DFT results

[HSE06] Al₃AsGa₅Sb₇ (#25): theoretical band gap E_g = 0.93 eV
[PBEsol] CdAlNO (Pmc21), on the lattice of ZnAlNO: theoretical E_g^dir = 1.964 eV
[HSEsol] CTe2 (Pbcn), -0.8% biaxial strain in the (001) plane: theoretical E_g^dir = 1.489 eV, hole effective mass (harmonic mean over directions) = 0.449 mₑ
[PBEsol] MnMo₅ (#65) (remark: not the ground state; without LO-TO splitting): highest optical phonon frequency at Γ = 269 cm^-1
[optB88-vdW] YNi2Pb (P63/mmc) (remark: doubtful: it includes the strain energy of another functional's geometry): enthalpy of formation = -0.30 eV per atom
[rVV10] NbS2H (R3m): theoretical band gap E_g = 1.59 eV
[r2SCAN] CsCl-type PbS, at a pressure of 3 GPa: cell parameter a = 3.582 Å, mass per unit volume = 8.642 g/cm³, average distance from each atom to its closest neighbor = 3.102 Å, shortest center-to-vertex distance in the S coordination polyhedron = 3.102 Å, distance from sulfur to the furthest atom in its first coordination sphere = 3.102 Å, relative volume variation = -4.403 % [lab value: PbS (galena, Fm-3m) at ambient pressure: density = 7.6 g/cm³]
[r2SCAN] O₂Ru (#136): enthalpy of formation = -1.22 eV per atom [lab value: formation enthalpy = -72.8 kcal/mol (298 K)]
[PET-OMat-S (machine-learned potential)] La₄Se₃Si₃Y₂ (#12): enthalpy of formation = -1.32 eV per atom
[HSE06+D3] Hf₂S₂Se₈Sn₃ (#156), (0001)-plane biaxial strain: +4.5%, cell clamped out of plane (remark: doubtful: two programs disagree under rev-vdW-DF2): energy difference ΔE with respect to the unstrained lattice = 42.68 meV atom⁻¹
[PBEsol] GaInMgO₄ (#160), (0001)-plane biaxial strain: +1.6%, cell clamped out of plane: electron band mass = 0.23 mₑ
[PET-MAD-S 1.6 (machine-learned potential)] AgInSn₅ (#123): wavenumber of the lowest-lying optical phonon at the Brillouin zone centre (negative if imaginary) = -27.85 cm^-1
[GAM] AlMg₂Si₂ (#71) (remark: doubtful: it relaxed to a cell whose proportions differ from the given one's by over 8%): mean density of states in a window of roughly ±0.2 eV centred on E_F = 0.345 states/eV per atom
[LDA] Co₄Cu₃Pd (#187): theoretical band gap E_g = 0.00 eV
[r2SCAN] B₂Ni₂Y (#70), uniaxially strained by +2% along [001]: mean density of states in a window of roughly ±0.2 eV centred on E_F = 0.555 states/eV per atom, energy difference ΔE with respect to the unstrained lattice = 1.763 meV atom⁻¹, axial stress under uniaxial loading (tensile positive) = 1.945 GPa
[HISS] Lu3Cu3SeS5 (P31m) (remark: doubtful): electron band mass = 0.77 mₑ
[optB88-vdW] CdI2-type HfS₂: elastic stiffness constant C33 = 42.54 GPa, elastic stiffness constant C44 = 10.80 GPa, isotropic Poisson ratio (VRH) = 0.228
[GAM] C8H7BrO2 (P-1) (remark: doubtful): electron band mass = 6.68 mₑ
[LDA] 3R beta-CuCNS (R3m): average volume per atom = 15.9 A^3/atom [lab value: CuCNS (Pbca): volume = 16.53 Å³/atom (diffraction)]
[GLLB-SC] BeTe (F-43m), +1.2% uniaxial strain along [110]: theoretical band gap E_g = 3.01 eV [lab value: unstrained BeTe (F-43m): band gap = 2.8 eV]
[PBEsol] AlCoV (#107): average volume per atom = 12.1 A^3/atom
[PBEsol+D3(BJ)] chalcopyrite CuGaS₂, (110)-plane biaxial strain: -3.6%, cell clamped out of plane: theoretical band gap E_g = 1.13 eV [lab value: unstrained CuGaS2 (I-42d): band gap = 2.33 eV]
[PBEsol] As₃Ga₃InSb (#156): average volume per atom = 25.5 A^3/atom
[MS1] C₄MoZr₃ (#139): enthalpy of formation = -0.60 eV per atom
[r2SCAN-L] NbRu₂Ti₃ (#123): average volume per atom = 15.5 A^3/atom
[HSE06] Li7TaO6 (R3), -0.5% biaxial strain in the (10-10) plane: theoretical E_g^dir = 6.382 eV, hole effective mass (harmonic mean over directions) = 1.141 mₑ, energy difference ΔE with respect to the unstrained lattice = 0.396 meV atom⁻¹, avg. in-plane stress (+ = tension) = -1.001 GPa
[HSE06] AlNi₄Ti₂Zn (#164): theoretical band gap E_g = 0.00 eV
[PET-OMat-S (machine-learned potential)] BaNbP₂ (#166): elastic stiffness constant C44 = 67.63 GPa, isotropic Poisson ratio (VRH) = 0.262, longitudinal wave speed c_L in a polycrystal = 5.090 km/s, transverse wave speed c_T in a polycrystalline solid = 2.892 km/s, elastic-constant Debye temperature T_D = 337.5 K
[SevenNet-0 (machine-learned potential)] Mg₃Pb₃SSe₅ (#156), [0001], [1-100] shear strain component = +1.5%: energy difference ΔE with respect to the unstrained lattice = 0.543 meV atom⁻¹, shear stress component = 0.471 GPa
[B3PW91] AlAs₃Ga₃P (#156), (10-10) plane strained biaxially by +1%: theoretical E_g^dir = 1.982 eV
[PBEsol] Bi₂CaGeO₆ (#146) (remark: doubtful): electron band mass = 0.92 mₑ
[PET-OMat-S (machine-learned potential)] Ga₈N₇Sb (#121) (remark: without LO-TO splitting): highest optical phonon frequency at Γ = 589 cm^-1